Simulation summary

| Compound | Space group | System | Functional | Remark | Result | experiment |
|---|---|---|---|---|---|---|
| PtPdSe₄ | P2₁/c | +1% biaxial strain in the (001) plane, other dimensions held | rev-vdW-DF2 | - | energy relative to the unstrained cell 1.662 meV/atom; mean in-plane stress, positive in tension 1.226 GPa | - |
| Sr₂TiRuO₆ | I4/m | - | optB88-vdW | - | density of states within about 0.2 eV of the Fermi level 0.331 states/eV per atom; spin polarisation near the Fermi level -44.18 %; largest spin moment on one atom 1.161 μB | - |
| FeSe | P4/nmm | - | r2SCAN | not the ground state; doubtful | density of states within about 0.2 eV of the Fermi level 0.689 states/eV per atom; mean Fermi velocity 2.574 10⁵ m/s | - |
| MnFe₂Co | P2/m | +2% biaxial strain in the (001) plane, other dimensions held | r2SCAN | - | net moment 2.6 μB per atom | - |
| SiGe₅N₈ | Pm | +1.5% biaxial strain in the (001) plane, other dimensions held | LDA | - | mean electron mass 0.29 electron masses | - |
| PbCa₃O₄ | C2/m | - | PBE | - | volume 15 Å³ per atom | - |
| VN | Fm3̄m | at 9 GPa | PET-OMAD-S (machine-learned potential) | - | bulk modulus 346 GPa | VN (Fm-3m): bulk modulus = 267.7 GPa (film, from elastic constants measured by line-focus acoustic microscopy) |
| Al₃GaO₆ | R3 | - | PBEsol | - | energy of formation -2.8 eV per atom | - |
| LiNiP | Pnma | - | r2SCAN | doubtful: it includes the strain energy of another functional's geometry | energy of formation -0.7 eV per atom | - |
| YCo5 | P6/mmm | -1.5% uniaxial strain along [0001] | PBEsol | - | lattice constant a 4.854 Å; lattice constant c 3.836 Å; density 8.138 g/cm³; mean distance to the nearest neighbour 2.446 Å; shortest distance from Y to its first shell of neighbours 2.802 Å; longest distance from Y to its first shell of neighbours 3.093 Å | unstrained YCo5 (P6/mmm): a = 4.951, c = 3.975 Å, density = 7.6 g/cm³ (X-ray density) |
| Mn2SO4 | P2/c | - | PBE | - | energy of formation -0.8 eV per atom | - |
| Mg3Se2Te | P3m1 | -1.5% biaxial strain in the (0001) plane | PET-OMat-S (machine-learned potential) | - | volume 29 Å³ per atom | - |
| Mg₂Zn₄S₃Te₃ | P3m1 | - | PET-OMat-S (machine-learned potential) | - | volume 26 Å³ per atom | - |
| Sc₂Si₃N₄O₃ | P4̄2₁m | - | PBE0 | - | theoretical smallest direct gap 5.066 eV | - |
| Cd3ZnSe2Te2 | P3m1 | -4.5% uniaxial strain along [0001] | PBE | - | energy relative to the unstrained cell 11.21 meV/atom; uniaxial stress, positive in tension -2.440 GPa | - |
| Hf₃WC₄ | R3̄m | - | SevenNet-0 (machine-learned potential) | - | energy of formation -0.8 eV per atom | - |